Crystal & Symmetry & Case & Method & Remark & Result & measured \\
\hline
CdTe & - & thin film exposing the (110) face, ~12 Å thick, outermost Te replaced by S & PBEsol+D3(BJ) & - & EA 4.71 eV & - \\
CaCdSn2O6 & R3 & - & GGA-PBE & - & E_mix (ref. CaSnO3 and CdSnO3, both R-3) -6.158 meV per atom & - \\
Cd8Zn3HgS2Se10 & P1 & arsenic substituting for selenium (As_{Se}) (site 4 of 10), sublattice concentration 1/10 & RPBE & doubtful & cell spin magnetic moment 0.264 Bohr magnetons; maximum local spin moment 0.107 Bohr magnetons & - \\
LiInTi2O6 & R3 & Al substituting for In, 1 in 4 & GGA-PBEsol & - & substitution energy E_sub -3.19 eV & - \\
CdZnO2 & P3m1 & In substituting for Cd, 1 in 9 & optB88-vdW & - & calculated ε(lowest unoccupied) − ε(highest occupied) 0.000 eV & - \\
BaAlSi & P-6m2 & gallium substituting for silicon (Ga_{Si}), doped with 12.5% gallium & r2SCAN meta-GGA & - & electronic DOS in a window of about ±0.4 eV centered on the Fermi energy 0.476 states/eV per atom & - \\
Sb2OS2 & P4/nmm & - & PBE+D3(BJ) & - & V/N 19.7 Å³ per atom & Sb2OS2 (P-1): volume 22.01 Å³/atom (diffraction) \\
NbMnGe4 & C2/m & - & MACE-MPA-0 (machine-learned potential) & - & polycrystalline shear modulus in the Voigt-Reuss-Hill approximation 58.36 GPa; Hill-averaged Young's modulus 144.4 GPa & - \\
Ti5Te4 & I4/m & neutral nitrogen in an interstitial position (N_{i}), 27-atom supercell, Te-rich conditions & GGA-PBE & - & formation energy -3.26 eV & - \\
TaNbP2 & Cm & (010) surface, 5.0 Å film & r2SCAN+rVV10 & - & E_vac − E_F 4.76 eV & - \\
Cu2GaAlO4 & P-3m1 & neutral antisite copper on the aluminum sublattice (Cu_{Al}), 32-atom supercell at -1.2% (0001) epitaxial strain & GGA-PBEsol & doubtful: the moment doesn't fit the electron count, so bands are partly filled on this k-mesh & cell spin magnetic moment 1.685 Bohr magnetons; maximum local spin moment 0.710 Bohr magnetons & - \\
TiVO4 & P-421m & (100) face, d_slab = 9.1 Å & GGA-PBEsol & doubtful & electronic DOS in a window of about ±0.2 eV centered on the Fermi energy 0.231 states/eV per atom; spin polarization near the Fermi level 97.34 % & - \\
Pd3SeS5 & - & atomically thin sheet & r2SCAN meta-GGA & doubtful & EA 5.20 eV & - \\
PbGeO4 & Cmmm & Bi substituting for Pb, 1 in 4 & rSCAN & doubtful: it includes the strain energy of another functional's geometry & substitution energy E_sub 0.11 eV & - \\
BaSrHgBi2 & Ima2 & - & GGA-PBEsol & - & ρ_calc 7.631 g/cm³; mean nearest-neighbour distance 3.128 angstrom; lattice constant a 7.162 angstrom; unit cell dimension b 14.18 angstrom; lattice constant c 7.228 angstrom; average distance from Ba to its 8 nearest neighbors 3.549 angstrom & - \\
cubic CdS & F-43m & - & GGA-PBE & - & V/N 26.2 Å³ per atom & volume 24.81 Å³/atom (diffraction) \\
TiWGa6 & C2/m & - & GGA-PBE & - & lowest ω_opt(Γ) (< 0 if imaginary) 87.12 cm^-1 & - \\
pyrite-type ZnSe2 & Pa-3 & (110) face, d_slab = 6.6 Å & GGA-PBEsol & - & calculated direct band gap 0.780 eV & - \\
ordered Mo0.5W0.5O2 & Pc & - & PET-OMAD-S (machine-learned potential) & - & polycrystalline shear modulus in the Voigt-Reuss-Hill approximation 113.7 GPa; Hill-averaged Young's modulus 299.6 GPa; ω_max(Γ) of the simulation cell 772.1 cm^-1 & - \\
MnP-type IrSi & Pnma & (100) face, d_slab = 8.4 Å & GGA-PBE & - & electronic DOS in a window of about ±0.2 eV centered on the Fermi energy 0.645 states/eV per atom & - \\
TaSnSe2S2 & Pm & sheet, 1 layer & PBE+D3(BJ) & - & energy of cleavage 0.39 J m⁻² & - \\
BaNb2O6 & P-31m & - & GGA-PBEsol & - & hole conductivity effective mass (directional harmonic mean) 1.058 m_0; ω_max(Γ) of the simulation cell 744.7 cm^-1 & - \\
MgCdZn4O6 & Cm & neutral zinc vacancy (V_{Zn}) (site 1 of 4), supercell size: 36 atoms & r2SCAN meta-GGA & - & calculated largest gap near E_F 1.373 eV; calculated ε(lowest unoccupied) − ε(highest occupied) 0.000 eV & - \\
osbornite (TiN) & - & (001) face, d_slab = 6.3 Å & BLYP & - & electronic DOS in a window of about ±0.2 eV centered on the Fermi energy 0.399 states/eV per atom & - \\
AgCu2Sn & P21/m & neutral silver vacancy (V_{Ag}), 32 atoms per supercell, pure elements as reference & SevenNet-l3i5 (machine-learned potential) & - & formation energy 0.33 eV & - \\
beta-InSe & P63/mmc & sheet, 2 layers & r2SCAN+D3(BJ)-ATM+SOC & - & calculated E_gap 1.50 eV & bulk InSe (P63/mmc): band gap 1.34 eV (12 K, photoluminescence) \\
HgZnSeTe & R3m & (11-20) face, d_slab = 8.6 Å & PET-MAD-S 1.6 (machine-learned potential) & - & surface energy γ 0.28 J m⁻² & - \\
ZnSeO3 & Pnma & - & DFT-LDA & - & formation energy per atom -1.33 eV atom⁻¹ & ZnSeO3 (phase not stated): formation enthalpy -155.9 kcal/mol, or -1.352 eV/atom (298 K) \\
HfNbC2 & Pmmm & zirconium substituting for hafnium (Zr_{Hf}), +0.8% biaxial strain in the (100) plane (cubic {110}), 1 in 8 substituted & DFT-LDA & doubtful: it includes the strain energy of another functional's geometry & substitution energy E_sub 0.19 eV & - \\
LiPbOI & C2/m & neutral iodine vacancy (V_{I}), supercell size: 24 atoms & GGA-PBE & - & avg. 1NN radial relaxation around the defect (+ outward, − inward) 0.380 angstrom; largest displacement magnitude among host-lattice atoms 0.649 angstrom & - \\
Co3O4 & Fd-3m & neutral Co vacancy (6-fold site), 28-atom cell, Co-rich & GGA-PBE & doubtful & formation energy 2.27 eV & - \\
B3 AlP & - & selenium substituting for phosphorus (Se_{P}), sublattice concentration 1/16 & GGA-PBE & doubtful & cell spin magnetic moment 0.105 Bohr magnetons; maximum local spin moment 0.001 Bohr magnetons & - \\